Computed values

As measured, ZnO (P63mc) has a volume of 11.90 Å³/atom (293 K, diffraction). When ZnO (space group F-43m) is calculated with PET-OMat-S (machine-learned potential), the volume is 12.4 Å³/atom.

We ran SCAN on hexagonal tungsten mononitride (space group P-6m2) (-0.5% equibiaxial strain in (11-20)) and found that its density of states within about 0.2 eV of the Fermi level is 0.471 states/eV per atom, its mean Fermi velocity is 7.555 10⁵ m/s, its energy relative to the unstrained cell is 1.428 meV/atom and its mean in-plane stress, positive in tension is -4.155 GPa.

Experimentally, Ga0.5Al0.5N (alloy, P63mc) has an electronic permittivity of 4.4 (film, in the basal plane, infrared ellipsometry). When trigonal ordered Ga0.5Al0.5N (space group P3m1) (ε_[0001] = +2%, uniaxial) is calculated with GGA-PBEsol, the lowest optical phonon at the zone centre (negative if imaginary) is 179.7 cm⁻¹, the mean electronic relative permittivity is 5.189, the long-wavelength refractive index (mean over directions) is 2.278 and the birefringence (extraordinary less ordinary index) is 0.059.

When orthorhombic Au3 Hf1 Ni1 (space group Pnma) is calculated with GGA-PBE, the volume is 16.8 Å³/atom.